First-principles data

Compound; Space group; System; Method; Remark; Maximum zone-center phonon frequency (no LO-TO splitting) [1/cm]; experiment
monoclinic Sr₂CaAu₃Si₆; No. 12; -; HISS; without LO-TO splitting; 337; -
orthorhombic BeHgZnS₃; No. 44; under biaxial strain of -0.75% in the (100) plane; r²SCAN+D4; without LO-TO splitting; 549; -
hexagonal SrIrZn; No. 187; -; HSEsol; without LO-TO splitting; 236; -
orthorhombic Pd₅Ag₃; No. 65; -; DFT-HSE06; without LO-TO splitting; 199; -
orthorhombic Ta₂NbV₃Mn₆; No. 65; under biaxial strain of +3% in the (010) plane; PET-OMat-S (machine-learned potential); without LO-TO splitting; 308; -
3R-TaSe₂; -; [1-100]–[11-20] shear strain: +1.5%; rev-vdW-DF2; without LO-TO splitting; 246; -
Cs2Ca2AsP; P4mm; -; DFT-r2SCAN; without LO-TO splitting; 235; -
K2TlTaSe4; I-42m; -; DFT-PBEsol; without LO-TO splitting; 270; -
tetragonal HgHf₂Ti; No. 123; cell parameters taken from MgHf₂Ti; PET-MAD-S 1.6 (machine-learned potential); without LO-TO splitting; 194; -
trigonal SrCoO₆Br; No. 149; -; DFT-PBEsol; without LO-TO splitting; 694; -
Hg2Zn2Se3Te; Cm; +2.4% biaxial strain in the (001) plane, other dimensions held; PET-MAD-S 1.6 (machine-learned potential); without LO-TO splitting; 194; -
orthorhombic ZrGe; No. 63; -; DFT-PBEsol; without LO-TO splitting; 254; -
wurtzite MgTe; P63mc; +1.5% biaxial strain in the (0001) plane, other dimensions held; HSE12s; without LO-TO splitting; 256; -
rhombohedral Pb₃Sn₂S₂Se₃; No. 160; -; DFT-PBEsol; without LO-TO splitting; 219; -
rhombohedral CdIn₂SiO₆; No. 146; -; DFT-PBEsol; without LO-TO splitting; 680; -
tetragonal In₄BAs₅; No. 82; -; DFT-PBEsol; without LO-TO splitting; 542; -
Ni2AgAl3; P4/mmm; -; DFT-PBEsol; without LO-TO splitting; 356; -
L12 FePd₃; -; -; DFT-HSE06; without LO-TO splitting; 220; -
zinc-blende GaAs; F-43m; +6.75% shear strain between [001] and [110]; GFN1-xTB (tight binding); without LO-TO splitting; 226; unstrained GaAs (F-43m): highest zone-centre phonon = 269.1 cm⁻¹ (polycrystal, 295 K, micro-Raman)
tetragonal Ag₄CuAu₃P₄; No. 121; -; MACE-MPA-0 (machine-learned potential); without LO-TO splitting; 272; -
tetragonal CdCuOS; No. 129; under biaxial strain of +0.75% in the (100) plane; DFT-HSE06; without LO-TO splitting; 627; -
cubic Sc₂Rh₆B; No. 225; -; PET-MAD-S 1.6 (machine-learned potential); without LO-TO splitting; 611; -
rhombohedral La₄Mg₃Ga; No. 166; +3% [1-100] uniaxial strain; DFT-PBEsol; without LO-TO splitting; 206; -
cubic Zr₃InN; No. 221; -; PET-OMat-S (machine-learned potential); without LO-TO splitting; 493; -
orthorhombic MgHg₂Se₂Te; No. 44; -; N12; without LO-TO splitting; 271; -
tetragonal Cs₂YbCl₄; No. 139; -; DFT-PBEsol; without LO-TO splitting; 252; -
TiGeSi2O8; Immm; +1.6% biaxial strain in the (001) plane; DFT-r2SCAN; without LO-TO splitting; 892; -
tetragonal SrMoF₆; No. 87; +1% [110] uniaxial strain; DFT-PBEsol; without LO-TO splitting; 628; -
C49 HfSi₂; No. 63; under biaxial strain of +1% in the (010) plane; DFT-HSE06; without LO-TO splitting; 435; -
delafossite AgAlO₂; No. 166; under biaxial strain of -0.8% in the (0001) plane; DFT-PBEsol; without LO-TO splitting; 701; unstrained AgAlO2 (3-layer polytype, R-3m): highest zone-centre phonon = 711 cm⁻¹ (powder, Raman)
cubic GaSb; -; at p = 1.5 GPa; DFT-r2SCAN; without LO-TO splitting; 232; GaSb (F-43m): highest zone-centre phonon = 226 cm⁻¹ (by Raman scattering, on a bulk sample)
tetragonal WGe; No. 129; -; DFT (LDA); without LO-TO splitting; 229; -